DFT-PBEsol gives SrRu2O6 (space group P63/mcm) (remark: without LO-TO splitting) a highest zone-center phonon of 648 cm-1. Measurements on SrRu2O6 (layered hexagonal, Ru honeycomb, P-31m) find a highest zone-centre phonon of 632.5 cm⁻¹ (powder, 300 K, polarized Raman). DFT-HSE06 gives the Cd-Zr-Cu compound CdZrCu4 (space group F-43m) (remark: doubtful: it includes the strain energy of another functional's geometry) a formation energy of -0.1 eV/atom. DFT-PBEsol predicts that the Mn-Fe compound Mn7Fe (space group Fm-3m) has a density of states within about 0.2 eV of the Fermi level of 1.451 states/eV per atom, a shear modulus (Hill average) of 153.4 GPa, a Young's modulus (Hill average) of 395.5 GPa, an elastic constant C11 of 446.5 GPa, an elastic constant C12 of 245.7 GPa and an elastic constant C44 of 203.8 GPa. DFT-PBEsol predicts that MgCd3S3Se (space group P4/mmm) has a formation energy of -0.7 eV/atom. WC gives HfZrN2 (hafnium zirconium nitride) (space group C2/m) (ε_biax = +1% in the (001) plane) a density of states within about 0.4 eV of the Fermi level of 0.308 states/eV per atom. RPA@r²SCAN predicts that MoIrSi (space group P-62m) has a formation energy of -0.5 eV/atom. PET-OMat-S (machine-learned potential) predicts that Ca4K4AsP3 (space group P-1) has a shear modulus (Hill average) of 10.65 GPa, a Young's modulus (Hill average) of 27.67 GPa, a highest zone-centre vibration of the computed cell of 261.6 cm⁻¹, an energy relative to the I4mm order of -0.097 meV/atom, a Poisson's ratio (Hill average) of 0.299 and a longitudinal speed of sound in a polycrystal of 4.232 km/s. SG4 predicts that Ag3AlGa2S6 (silver aluminum gallium sulfide) (space group P31c) (+0.8% strain applied along the [11-20] axis) (remark: doubtful) has an electron effective mass of 0.35 m_e.